Simulation summary

formula, symmetry, system, experiment, method, theoretical minimum direct band gap [eV]
LaYAl2O6, "I-42m, No. 121", +1.5% biaxial strain in the (001) plane, -, PBE, 3.801
ScSbSeTe2, -, "sheet, +4% biaxial strain in its plane", -, HSE06, 1.496
Al4Se3S, "P3m1, No. 156", -, -, LDA, 1.922
yttrium niobate, "P-4m2, No. 115", at 3 GPa, "YNbO4 (monoclinic fergusonite, C2/c) at ambient pressure: band gap = 4.56 eV (powder, 300 K, diffuse reflectance)", GW (G0W0@PBE), 3.264
Ge3Si3N8, "R-3m, No. 166", +1.5% biaxial strain in the (0001) plane, -, HSE06@PBE, 2.765
PbSn4Te5, I4/mmm, -, -, HSE06, 0.200
SiC, Amm2, +2% biaxial strain in the (001) plane, "unstrained SiC (3C, F-43m): smallest direct gap = 6.0 eV (298 K)", PBEsol, 0.204
ZrSnS2Se2, "P3m1, No. 156", -1% uniaxial strain along [1-100], -, HSE06@PBE, 2.006
Ba2LaNbO6, "C2/m, No. 12", -2.4% biaxial strain in the (001) plane, -, PW91, 3.200
wurtzite gallium phosphide, "P6_3mc, No. 186", -, "GaP (P63mc): band gap = 2.19 eV (nanostructure, film, 10 K, photoluminescence excitation)", GW (G0W0@PBE), 2.133
KBBF (KBe2BO3F2), R32, -2.25% biaxial strain in the (0001) plane, unstrained KBe2BO3F2 (R32): optical gap = 8.43 eV (UV absorption edge), PBE0@PBE, 8.422
K3TaO8, "I-42m, No. 121", -, -, SCAN, 3.941
CaPbTi2O6, "I-42m, No. 121", -, -, PBEsol, 1.891
Mg6Zn2Te7Se, "Imm2, No. 44", -1.5% biaxial strain in the (001) plane, -, HSE06@PBE, 1.090
PbZnO2, "P4/nmm, No. 129", +1% biaxial strain in the (001) plane, -, PBE0, 2.801
InGaS2, "R3m, No. 160", on the lattice of InGaSe2, -, PBEsol, 0.418